DFT results

[DFT-LDA] alpha-silicon nitride, substitutional oxygen impurity at the nitrogen site (site 2 of 4), 1/16 substitution: theoretical maximum bandgap in the neighbourhood of the Fermi energy = 4.554 eV, theoretical energy gap between occupied and unoccupied states = 0.000 eV [measured: undoped Si3N4 (P31c): optical gap = 5.6 eV (powder, diffuse reflectance edge)]
[DFT (PBE)] InAl5 [C2/m], (010) surface, 4.5 Å film: mean nearest-neighbour distance = 2.946 Å, film thickness (nucleus to nucleus) = 3.002 Å, minimum nearest-neighbour distance = 2.945 Å
[DFT (PBE)] C (carbon) [R3̄], (101̄1) surface, H-terminated 7.1 Å slab: conduction band minimum below the vacuum level = 0.4 eV
[r2SCAN meta-GGA] Ba₂IrO₄(001) surface [I4/mmm], film thickness 13.1 Å (remark: doubtful: it includes the strain energy of another functional's geometry): surface energy per unit area = 0.4 J/m^2
[DFT (PBE)] YSi₂TaO₈ [I4̄m2], neutral tantalum-on-silicon antisite (site 2 of 2), cell size N_atoms = 36: total magnetization of the cell = 1 μB, largest atomic spin magnetic moment = 0.225 μB
[DFT-LDA] alpha-titanium(0001) surface, film thickness 4.6 Å (remark: doubtful: it includes the strain energy of another functional's geometry): surface energy per unit area = 2.0 J/m^2 [measured: Ti (P63/mmc): mean surface energy = 1.7 J/m²]
[PBE+D4] InGa₃S₄ [P3m1]: theoretical maximum bandgap in the neighbourhood of the Fermi energy = 1.138 eV, theoretical energy gap between occupied and unoccupied states = 1.138 eV
[r²SCAN+rVV10] antifluorite Mg2Sn [Fm-3m], (111) surface, 11.8 Å film: conduction band minimum below the vacuum level = 3.1 eV